Simulation summary

According to DFT-PBEsol, AlZn2Cu [#25] has an average volume per atom of 13.5 Å3/atom.

At the SCAN level, B2 CsI (at 2 GPa) shows an average volume per atom of 43.3 Å3/atom. As measured, CsI (Pm-3m) at ambient pressure has a volume of 47.62 Å³/atom (diffraction).

At the DFT-r2SCAN level, AlNiPtCo2Si [#24] shows an average volume per atom of 13.3 Å3/atom.

At the HISS level, TlSe-type In0.5Ga0.5Te [#140] shows an average volume per atom of 30.6 Å3/atom.

According to DFT-PBEsol, HfLi2P2 [#164] has an average volume per atom of 16.3 Å3/atom.

According to DFT-r2SCAN, Au3Ti [#221] has an average volume per atom of 17.5 Å3/atom.

At the rVV10 level, Hf2NbBi [P4/mmm] shows an average volume per atom of 22.3 Å3/atom.

According to SevenNet-l3i5 (machine-learned potential), NiIrW2 [#25] has an average volume per atom of 14.4 Å3/atom.

According to DFT-PBEsol, BaKSb [#194] has an average volume per atom of 37.4 Å3/atom.

At the DFT-PBEsol level, Mg3Cu2In [P4/mmm] (+0.75% biaxial strain in the (001) plane) shows an average volume per atom of 17.6 Å3/atom.

At the GFN1-xTB (tight binding) level, Si2CGe [#42] (-0.8% uniaxial strain along [001]) shows an average volume per atom of 17.7 Å3/atom.

At the PET-MAD-S 1.6 (machine-learned potential) level, MgCaBa [#74] shows an average volume per atom of 42.5 Å3/atom.

According to DFT-PBEsol, Ti4Pt3Cu [Pmmm] has an average volume per atom of 14.6 Å3/atom.

At the SevenNet-0 (machine-learned potential) level, orthorhombic NiGe (+1.5% uniaxial strain along [010]) shows an average volume per atom of 13.7 Å3/atom. As measured, unstrained NiGe (Pnma) has a volume of 13.40 Å³/atom (diffraction).

According to DFT-r2SCAN, ZnSr2AsSb [#11] has an average volume per atom of 31.3 Å3/atom.

At the DFT-HSE06 level, Tl3La3Se2STe3 [#8] shows an average volume per atom of 34.9 Å3/atom.

According to DFT-r2SCAN, chalcopyrite AgGaS2 [I-42d] (+1.5% biaxial strain in the (110) plane) has an average volume per atom of 21.9 Å3/atom. When unstrained AgGaS2 (I-42d) is measured, the volume is 21.15 Å³/atom (diffraction).

According to SG4, Zn2Cu6N [#123] has an average volume per atom of 11.8 Å3/atom.

At the AM05 level, NaCl-type CdS (+1% biaxial strain in the (001) plane) shows an average volume per atom of 20.1 Å3/atom. Measurements on unstrained CdS (F-43m) find a volume of 24.81 Å³/atom (diffraction).

According to DFT-r2SCAN, AuB3 [#187] has an average volume per atom of 9.4 Å3/atom.

At the DFT-r2SCAN level, MnBaP [#129] (remark: doubtful) shows an average volume per atom of 25.6 Å3/atom.

At the r²SCAN+SOC level, In2Cu2Co2TiZr [#115] (+0.8% biaxial strain in the (110) plane) shows an average volume per atom of 15.1 Å3/atom.

According to MACE-MPA-0 (machine-learned potential), Sn2Pb2CGe3 [Pmm2] has an average volume per atom of 26.6 Å3/atom.

At the SOGGA level, Au2EuSrP2 [#44] shows an average volume per atom of 21.4 Å3/atom.

According to DFT-r2SCAN, InLa3Mg2 [#123] has an average volume per atom of 31.5 Å3/atom.

At the r²SCAN+D3(BJ)-ATM level, Ga2Se2S [#8] shows an average volume per atom of 22.3 Å3/atom.

According to AM05, pyrochlore Y2Hf2O7 [Fd-3m] has an average volume per atom of 12.8 Å3/atom.

At the r²SCAN+rVV10 level, Sn2GeSSe5 [#156] shows an average volume per atom of 24.6 Å3/atom.

At the DFT-r2SCAN level, AgLaSi2 [#63] shows an average volume per atom of 20.5 Å3/atom.

According to GFN1-xTB (tight binding), 2H-WSe2 (+4.5% biaxial strain in the (0001) plane) has an average volume per atom of 20.3 Å3/atom. Experimentally, unstrained WSe2 (P63/mmc) has a volume of 20.15 Å³/atom (diffraction).

According to DFT-HSE06, C54 TiSi2 [#70] (-2.4% uniaxial strain along [100]) has an average volume per atom of 13.6 Å3/atom. In experiments on unstrained TiSi2 (Fddd), the volume is 14.14 Å³/atom (diffraction).

At the DFT (LDA) level, TiZr2SSe5 [#8] (at 0.5 GPa) shows an average volume per atom of 21.8 Å3/atom.